GW (G0W0@LDA) run on InAl3P4 (Amm2) finished: theoretical energy gap = 2.08 eV
PBEsol run on L10 MnPd (P4/mmm, #123) finished: cell volume per atom = 14.0 Å^3/atom; vs experiment: volume 14.84 Å³/atom (diffraction)
r2SCAN run on Sr2UPbO6 (Fm-3m, #225) finished: directional harmonic mean hole mass ⟨1/m_h*⟩⁻¹ = 2.344 m_0
PBEsol run on KNaZn3O4 (Cm, #8) finished: cell volume per atom = 13.4 Å^3/atom
PBEsol run on Ca2TiGeO6 (I4/m, #87) finished: cell volume per atom = 10.8 Å^3/atom
PET-OMAD-S (machine-learned potential) run on Hf8W (I4/mmm, #139) finished: softest optical mode frequency at q = 0 (negative if unstable) = -53.20 cm^-1
mTASK run on InBiSb2S3Te3 (Pm, #6) finished: theoretical energy gap = 0.65 eV
MACE-MPA-0 (machine-learned potential) run on CsRb3Rh2Sb4 (Amm2, #38) finished: cell volume per atom = 36.5 Å^3/atom
WC run on Na2SnI4 (Cmmm) finished: Debye temperature (elastic) = 123.0 K
HSE06+D3 run on N (C2/m, #12), at p = 0.5 GPa finished: maximum distance from N to its first-shell neighbors = 1.102 Å, change in cell volume = -8.512 %
vdW-DF2 run on CaMg2Co (Cmcm, #63), constrained to the CaMg2Ir lattice finished: DOS within ~0.2 eV of E_F = 0.751 states/eV per atom
HSEsol run on In4AlP4Sb (Imm2, #44), at p = 1 GPa finished: theoretical energy gap = 1.00 eV